Crystal, Space group, experiment, Functional, Average volume per atom [Å^3/atom]
orthorhombic Ca3AsN, -, volume = 21.54 Å³/atom (diffraction), DFT (r2SCAN), 21
CuGa15As15At, Cm, -, r2SCANh, 23